Within PBE, hafnium(IV) oxide (space group Pbca, orthorhombic) is found to have an average volume per atom of 12 Å^3/atom. When it is measured, the volume is 11.04 Å³/atom (diffraction).
The (101) surface of TlSe-type InTlTe2 (space group I4/mcm) (5.4 Å film) was studied in optB88-vdW (remark: doubtful: it includes the strain energy of another functional's geometry), where its surface energy equals 0.0 J/m2.
Within PBE, orthorhombic platinum monogermanide is found to have a formation energy of -0.5 eV/atom. In experiments on it, the formation enthalpy is -90.79 kJ/mol (direct synthesis calorimetry).
Within MACE-MPA-0+D3(BJ) (machine-learned potential), ordered Li4Sr0.5Ca0.5B2O6 (space group P2/m, monoclinic) is found to have a G_VRH of 33.37 GPa, a Hill Young's modulus E_H of 88.01 GPa, an ω_max(Γ) of the simulation cell of 1305 cm-1, an enthalpy of mixing ΔH_mix from the Pnnm end members Li4CaB2O6 and Li4SrB2O6 of 1.855 meV/atom, a Poisson's ratio (Voigt–Reuss–Hill average) of 0.319 and an aggregate compressional wave velocity V_P of 6.956 km s⁻¹.
A neutral Al-site vacancy (6-fold site) in YScAlN3 (space group Pm, monoclinic) (24-atom cell, from the pure elements) was studied in PBE, where its formation energy equals 7.7 eV.
Within PBEsol, CsNaF2 (space group R-3m) (remark: without LO-TO splitting) is found to have a top zone-centre optical mode of 265 cm-1.
The (0 1 0) facet of VW (space group Cmmm, orthorhombic) (8.8 Å film) was studied in PBE, where its electron work function equals 4.8 eV.
A sheet of CrNbSe4 (space group Pmn21) (1 layer) was studied in HSE06 (remark: doubtful: this k-mesh is coarse for a metal), where its electron work function equals 5.6 eV.